DFT results

Experimentally, Si0.5Ge0.5 (diamond-type random alloy, Fd-3m) has a highest zone-centre phonon of 490 cm⁻¹ (film, 300 K, Raman scattering). When SiGe [Ama2] (+1.6% [100] uniaxial strain, lateral dimensions fixed) is calculated with PBEsol (remark: without LO-TO splitting), the highest-frequency Γ mode without LO–TO splitting is 460 cm⁻¹.
When PbZnTe2 [R-3m] is calculated with PBE, the average DOS within approximately ±0.2 eV of the Fermi level is 0.197 states/eV per atom and the Fermi-surface average of v_F is 6.102 10⁵ m/s.
When a 2D sheet of In2SeS is calculated with r2SCAN, the conduction band minimum below the vacuum level is 4.33 eV.
We ran LDA on D022 TiAl3 [I4/mmm] (at 3 GPa) and found that its mean atomic volume is 14.8 Å3/atom.
When SnGe4Si7 [Cm] (uniaxial strain ε = +2.25% along [010]) is calculated with LDA, the directional harmonic mean hole mass ⟨1/m_h*⟩⁻¹ is 0.151 m0.
When Al6Sb5Bi [P-4m2] is calculated with PBE (remark: without LO-TO splitting), the highest-frequency Γ mode without LO–TO splitting is 324 cm⁻¹.
We ran GW (G₀W₀@PBE) on Mg2SSe [P4/mmm] (-1.5% uniaxial strain along [110]) and found that its calculated minimum direct energy gap is 3.619 eV.
We ran r2SCAN+rVV10 on a sheet of TaWS2Te2 (remark: doubtful) and found that its E_vac − E_F is 5.67 eV.
We ran LDA on a sheet of Al2InGaTeSe3 (-1% biaxial strain in its plane) (remark: doubtful) and found that its conduction band minimum below the vacuum level is 4.12 eV.
When Au2Na [Fd-3m] (at the lattice parameters of Au2Pb) is calculated with PBE, the average DOS within approximately ±0.2 eV of the Fermi level is 0.251 states/eV per atom.
Experimentally, Ge (Fd-3m) has a bulk modulus of 77 GPa (experimental reference value). When diamond-cubic Ge [Fd-3m] is calculated with PBE, the bulk modulus B_0 is 61 GPa.
We ran PET-OMat-S (machine-learned potential) on YScAlN3 [Cm] and found that its lowest optical-branch frequency at the BZ center (negative for an imaginary mode) is 100.5 cm⁻¹.
When AuCuSn2 [P-3m1] is calculated with PW91, the heat of formation is -0.12 eV/atom.
When L21 ZnCo2Ge (at the lattice parameters of MnCo2Ge) is calculated with r2SCAN, the average DOS within approximately ±0.2 eV of the Fermi level is 0.493 states/eV per atom, the Fermi-surface average of v_F is 5.170 10⁵ m/s, the spin polarization ratio near the Fermi energy is 23.63 % and the maximum local spin moment is 0.591 μB.
When Ga4Sb3P [P-43m] is calculated with LDA, the bulk modulus B_0 is 62 GPa.
When MgSiN2 [R-3m] is calculated with revPBE, the heat of formation is -0.74 eV/atom.
When Mg3Cd3SeTe5 [P3m1] (+1.5% shear strain between [11-20] and [1-100]) is calculated with PBEsol+D3(BJ), the electron effective mass is 0.11 m0.
We ran PBE+D3 on BrF3 [Cmc2_1] (+0.5% (001) biaxial strain) and found that its calculated bandgap is 2.08 eV.
When Ba2PbSnF8 [P4mm] is calculated with LDA, the heat of formation is -3.38 eV/atom.
When Hg4ZnTe5 [I-4m2] (+0.75% biaxial strain in the (110) plane) is calculated with PBE, the calculated bandgap is 0.00 eV.
We ran PBE+D3 on AgCuO [Cmme] (at p = 2.5 GPa) (remark: doubtful: it relaxed to a cell whose proportions differ from the given one's by over 8%) and found that its mean atomic volume is 15.0 Å3/atom.
We ran revTPSS on Sb3B5As8 [Pm] (on the lattice of Al3B5As8) (remark: doubtful) and found that its average DOS within approximately ±0.4 eV of the Fermi level is 0.262 states/eV per atom.
When ZrPtSi [Pnma] (+3% equibiaxial strain in (001), other strain components zero) is calculated with PBEsol, the lowest optical-branch frequency at the BZ center (negative for an imaginary mode) is 65.34 cm⁻¹.
We ran MACE-MPA-0 (machine-learned potential) on AgCuGa2Se4 [I-4] (uniaxial strain ε = -0.75% along [110]) and found that its mean atomic volume is 24.2 Å3/atom.
When RuCoIr2Si8 [P2/m] (at the lattice parameters of RuCoNi2Si8) is calculated with PBEsol, the average DOS within approximately ±0.4 eV of the Fermi level is 0.387 states/eV per atom.
When GeSi7 [R3] (-4.5% biaxial strain in the (0001) plane, other dimensions held) is calculated with GFN1-xTB (tight binding), the average DOS within approximately ±0.2 eV of the Fermi level is 0.197 states/eV per atom, the total energy per atom referenced to zero strain is 51.60 meV atom⁻¹ and the average in-plane normal stress (+ tensile, − compressive) is -10.02 GPa.
We ran PBE on LiPtCd2 [Fm-3m] and found that its average DOS within approximately ±0.2 eV of the Fermi level is 0.332 states/eV per atom and its Fermi-surface average of v_F is 10.13 10⁵ m/s.
We ran SevenNet-l3i5 (machine-learned potential) on Mg2YPO2 [I4/mmm] (remark: without LO-TO splitting) and found that its highest-frequency Γ mode without LO–TO splitting is 421 cm⁻¹.
When Hf2Ni2GeSi3 [Pm] (-1% uniaxial strain along [100]) is calculated with PBE, the average DOS within approximately ±0.2 eV of the Fermi level is 0.429 states/eV per atom, the total energy per atom referenced to zero strain is 0.646 meV atom⁻¹ and the uniaxial stress (tension positive) is -1.510 GPa.
When unstrained ZnGeAs2 (I-42d) is measured, the volume is 22.40 Å³/atom (diffraction). We ran r2SCAN on chalcopyrite ZnGeAs2 (+4.5% (001) biaxial strain) and found that its mean atomic volume is 23.6 Å3/atom.
When YRe2SiC [Cmcm] (at 4 GPa) is calculated with PBE, the calculated bandgap is 0.00 eV.
When Ni3Mn (Pm-3m) is measured, the ordered moment is 3.2 μB (for Mn, ordered alloy). We ran PBEsol on L12 Ni3Mn [Pm-3m] and found that its average DOS within approximately ±0.2 eV of the Fermi level is 1.122 states/eV per atom, its spin polarization ratio near the Fermi energy is 10.21 % and its maximum local spin moment is 3.059 μB.